Q: What does MACE-MPA-0 (machine-learned potential) give for Zr2NbCN2 (space group Cm, #8) (ordered Cm structure with 67% unlike-atom pairs)?
A: The bulk modulus B is 234 GPa.

Q: What does GGA-PBEsol give for SrVSb2 (space group I4/mmm, #139) (under biaxial strain of -0.5% in the (110) plane)?
A: The magnetic moment per atom is 0.0 Bohr magnetons per atom.

Task: estimate the SevenNet-0 (machine-learned potential) result for InB3P2Sb2 (space group R3m, #160).
Answer: Hill shear modulus 27.80 GPa, aggregate Young's modulus Y (VRH) 75.35 GPa, elastic stiffness constant C11 122.1 GPa, elastic stiffness constant C12 58.44 GPa, elastic stiffness constant C13 63.40 GPa and elastic stiffness constant C33 180.9 GPa

Task: estimate the GGA-PBEsol result for Ga6P5As (space group C222, #21).
Answer: calculated density 4.380 g/cm^3, nearest-neighbor distance averaged over all atoms 2.361 Å, lattice parameter a 5.472 Å, b 16.41 Å, unit-cell edge length c 5.473 Å and mean distance between the gallium site and the 4 closest atoms 2.369 Å

Q: What does GGA-PBEsol give for CeIr5 (space group P6/mmm, #191) (external pressure of 20 GPa)?
A: The volume per atom is 16 A^3/atom.
Experimentally, CeIr5 (P6/mmm) at ambient pressure has a volume of 17.43 Å³/atom (diffraction).

Q: What does PBE+D3(BJ) give for MgCu2Se2 (space group P-4m2, #115) (remark: doubtful)?
A: The Hill shear modulus is 13.01 GPa, the aggregate Young's modulus Y (VRH) is 36.87 GPa, the elastic stiffness constant C11 is 113.3 GPa, the elastic stiffness constant C12 is 54.37 GPa, the elastic stiffness constant C13 is 59.34 GPa and the elastic stiffness constant C33 is 97.99 GPa.

Q: What does HSEsol give for GeSi2C3 (space group P63mc) (-1.6% biaxial strain in the (11-20) plane)?
A: The theoretical Eg is 2.6 eV.

Q: What does r²SCAN give for Zr2MoRu3Si3 (space group Amm2, #38) (under biaxial strain of -0.75% in the (001) plane)?
A: The DOS within ~0.2 eV of EF is 0.531 states/eV per atom, the elastic strain energy is 2.045 meV per atom and the mean in-plane stress σ∥ (positive = tensile) is -2.903 GPa.

Task: estimate the r²SCAN result for Zn3Sb2 (space group Pn-3m, #224).
Answer: calculated density 5.895 g/cm^3, nearest-neighbor distance averaged over all atoms 2.719 Å, lattice parameter a 6.280 Å and mean distance between the zinc site and the 4 closest atoms 2.719 Å
When Zn3Sb2 (orthorhombic) is measured, the density is 6.33 g/cm³.

Q: What does LDA (VWN) give for Co2Ag (space group P-3m1)?
A: The magnetic moment per atom is 1.1 Bohr magnetons per atom.

Q: What does rev-vdW-DF2 give for brucite MgH2O2 (space group P-3m1, #164) (under +2.25% shear between [0001] and [1-100]) (remark: doubtful)?
A: The lowest optical phonon frequency at Γ (imaginary shown as negative) is 229.3 1/cm.

Task: estimate the LDA result for ScAl3O6 (space group P-3m1, #164) (external pressure of 8 GPa).
Answer: electron effective mass m* 1.83 m_0

Q: What does PET-OMat-S (machine-learned potential) give for Fe3Co2Ni (space group P4/mmm)?
A: The lowest optical phonon frequency at Γ (imaginary shown as negative) is 138.1 1/cm.

Q: What does GW (G0W0@PBE) give for rock-salt PbSe (space group Fm-3m) (started as rocksalt)?
A: The theoretical Eg is 0.6 eV.
In the lab, it shows a band gap of 0.27 eV (cubic, 300 K).

Task: estimate the r²SCAN result for NbAg (space group Pmma).
Answer: DOS within ~0.2 eV of EF 0.580 states/eV per atom and ⟨vF⟩ 4.738 10⁵ m/s

Q: What does MACE-MPA-0 (machine-learned potential) give for a sheet of HAlO2 (-1.2% uniaxial strain in its plane, at right angles to a shortest lattice vector)?
A: The elastic strain energy is 0.875 meV per atom and the σ2D (uniaxial, tensile positive) is -1.766 N/m.